compound  symmetry  system  method  remark  result  measured
MgScGaO4  R3m  +4.5% uniaxial strain along [0001]  DFT (LDA)  doubtful  harmonic average of the effective mass of holes over crystal directions 3.489 m₀  -
Sc4Te2Se  R-3m  -1% biaxial strain in the (0001) plane  PET-OMAD-S (machine-learned potential)  -  strain energy per atom 1.292 meV atom⁻¹; avg. in-plane stress (+ = tension) -1.002 GPa  -
ScAlO3  R32  -  DFT (LDA)  doubtful: it includes the strain energy of another functional's geometry  formation energy -3.70 eV per atom  -
Ti2Ta2NbCo5  P4/mmm  under biaxial strain of +3% in the (110) plane  DFT-PBEsol  doubtful  longest Co–X distance (X = first-shell neighbor) 3.157 Å  -
wurtzite GaAs  P63mc  -  GW (G₀W₀@PBE)  -  calculated electronic band gap 1.18 eV  GaAs (zincblende, F-43m): band gap = 1.42 eV (297 K, earlier measurement quoted from literature)
Au3Ni3Sn2  P-6m2  -  DFT-PBE  -  formation energy 0.07 eV per atom  -
AgNa4Cl5  Immm  -  CHGNet 0.3.0 (machine-learned potential)  -  volume per atom 22.7 Å³ per atom  -
anatase-type ZrO2  -  -  DFT-PBE  -  mean clamped-ion dielectric constant 4.416; polarization-averaged long-wavelength refractive index 2.102; Δn (ne − no) -0.048  ZrO2 (baddeleyite, P21/c): size of the birefringence = 0.07 (single crystal, at 589 nm); ZrO2 (phase not stated): electronic permittivity = 4.8 (refractive index squared), refractive index = 2.2 (average index)
WMoN2  P-3m1  +1% biaxial strain in the (11-20) plane  DFT (r2SCAN)  -  relative change in the (11-20) interplanar spacing -0.774 %  -
YSc4N5  I4/mmm  -  PET-OMat-S (machine-learned potential)  without LO-TO splitting  ω_max(Γ) 622 1/cm  -
TaNbO4  Pmmm  -  DFT-PBEsol  -  electronic DOS in a window of about ±0.4 eV centered on the Fermi energy 0.430 states/eV per atom  -
zinc-blende AlP  F-43m  +2.25% biaxial strain in the (001) plane, other dimensions held  RPBE  -  strain energy per atom 11.35 meV atom⁻¹; avg. in-plane stress (+ = tension) 3.691 GPa  -
Hf3P2S3  P-62m  -  PET-MAD-S 1.6 (machine-learned potential)  -  volume per atom 19.4 Å³ per atom  -
PdAs  Cmc21  on the lattice of NiAs  vdW-DF2  -  electronic DOS in a window of about ±0.4 eV centered on the Fermi energy 0.413 states/eV per atom  -
LiLaAg2  P4/mmm  -  rSCAN  -  volume per atom 23.4 Å³ per atom  -
MgSn5O6  P4mm  under biaxial strain of +0.75% in the (001) plane  r2SCAN+D3(BJ)  -  a 3.849 Å; c lattice constant 14.13 Å; theoretical density 5.662 g/cc; average distance from each atom to its closest neighbor 2.162 Å; shortest Mg–neighbor distance in the first coordination shell 1.971 Å; longest Mg–X distance (X = first-shell neighbor) 1.971 Å  -
BaSrHfPbO6  F-43m  with the lattice vectors of BaSrHfTiO6  DFT-PBE  -  harmonic average of the effective mass of holes over crystal directions 1.161 m₀  -
VC  P-6m2  under biaxial strain of +1% in the (0001) plane  DFT-PBE  -  calculated electronic band gap 0.00 eV  unstrained VC (NaCl type, Fm-3m): band gap = 0 eV (a metal, no gap)
Cd2HgF6  P-3m1  under biaxial strain of +1.5% in the (0001) plane  HSE06@PBE  -  calculated minimum vertical band gap 3.972 eV  -
LuSc3Ga2Al2O12  R3  +1.2% strain applied along the [0001] axis  SevenNet-0 (machine-learned potential)  -  strain energy per atom 0.883 meV atom⁻¹; uniaxial stress σ (positive in tension) 2.219 GPa  -
SnCuPF  P4/mmm  -  PET-MAD-S 1.6 (machine-learned potential)  -  lowest optical-branch frequency at the BZ center (negative for an imaginary mode) 43.76 1/cm  -
rock salt TiN  Fm-3m  +3.6% (001) biaxial strain, out-of-plane dimension fixed  MEAM (force field)  -  strain energy per atom 51.55 meV atom⁻¹; avg. in-plane stress (+ = tension) 21.60 GPa  -
Hg5S4Te  I-4m2  -  MACE-MPA-0 (machine-learned potential)  -  formation energy -0.13 eV per atom  -
Mn3Fe3Sn2  P-6m2  +1.5% biaxial strain in the (0001) plane  AM05  -  magnetization M 1.55 μ_B/atom  -
GeSi3O8  Cmmm  under biaxial strain of +1.5% in the (001) plane  DFT-PBEsol  -  longest Si–X distance (X = first-shell neighbor) 1.885 Å; relative change in the (001) interplanar spacing -0.760 %  -
LaLuAl2O6  R32  +2.4% biaxial strain in the (0001) plane, other dimensions held  DFT-PBEsol  -  calculated electronic band gap 4.80 eV  -
GaBCO  -  2D sheet  GLLB-SC  -  CBM effective mass 0.55 m₀  -
MoS2  -  2D sheet, strained +2.4% along both in-plane axes  HSE06@PBE  -  calculated minimum vertical band gap 1.874 eV  -
Hf2Ta5N7  C2/m  -  DFT-PBE  -  mean distance between the tantalum site and the 6 closest atoms 2.223 Å  -
Sc4SSeTe4  C2/m  -  PBE+D3(BJ)  -  volume per atom 25.1 Å³ per atom  -
GeSi3  R3m  under biaxial strain of -3% in the (0001) plane  hybrid DFT (HSE06)  -  calculated minimum vertical band gap 2.089 eV  -
NaAgIBr  R3m  -  WC  -  volume per atom 27.3 Å³ per atom  -